## tetragonal SnHgK2Br6 (P4/mmm)
MACE-MPA-0 (machine-learned potential) results
lowest q = 0 optical phonon frequency ν_opt (minus sign if imaginary): -44.16 1/cm

## monoclinic ordered Mg0.2Hg0.6Zn0.2Te (Cm)
SevenNet-l3i5 (machine-learned potential) results
lowest q = 0 optical phonon frequency ν_opt (minus sign if imaginary): 21.68 1/cm

## tetragonal Sn5CdO6 (P4mm)
PBE+D3(BJ) results
atomic volume: 17.6 Å³ per atom

## LaAlSi (I41md), -2.4% biaxial strain in the (001) plane
LDA results
cell parameter a: 4.142 Å
unit cell dimension c: 14.75 Å
ρ: 5.091 g/cc
mean nearest-neighbor separation: 2.669 Å
shortest La nearest-neighbour distance: 3.162 Å
longest La bond length in the first coordination shell: 3.242 Å
measured: unstrained LaAlSi (I41md): a = 4.306, c = 14.664 Å (single crystal, 150 K, single-crystal X-ray diffraction)

## trigonal Zn3BeS4 (P3m1), (11-20) biaxial strain, ε_∥ = +2%, ε_⊥ = 0
r2SCAN results
computed lowest direct band-gap energy E_dir: 2.929 eV

## D019 SnTi3
PBEsol results
cell parameter a: 5.835 Å
unit cell dimension c: 4.699 Å
ρ: 6.288 g/cc
mean nearest-neighbor separation: 2.880 Å
shortest Ti nearest-neighbour distance: 2.871 Å
longest Ti bond length in the first coordination shell: 2.964 Å
measured: a = 5.921, c = 4.762 Å (D0_19), density = 6 g/cm³

## sulvanite NbCu3Se4
r2SCAN results
atomic volume: 22.7 Å³ per atom

## trigonal Sc2Ge2Te5 (P3m1), P3m1 configuration, 36% heteroatomic pairs
r2SCAN results
remark: doubtful: it includes the strain energy of another functional's geometry
energy relative to the ordered P-3m1 structure: 1.037 meV atom⁻¹

## rhombohedral SnZrCs4I12 (R-3m), biaxial ε_∥ = +2.25%, (11-20) plane
HSE06@PBE results
computed lowest direct band-gap energy E_dir: 1.349 eV

## hexagonal NiFe11 (P-6m2)
PBE results
remark: doubtful
magnetic moment: 0.22 μ_B/atom

## tetragonal Ni5Pt2Fe (P4/mmm)
PBEsol results
magnetic moment: 0.83 μ_B/atom

## CuAu-ordered Ga0.5Al0.5As (P-4m2), biaxial ε_∥ = -1.5%, (001) plane
rSCAN results
computed lowest direct band-gap energy E_dir: 1.589 eV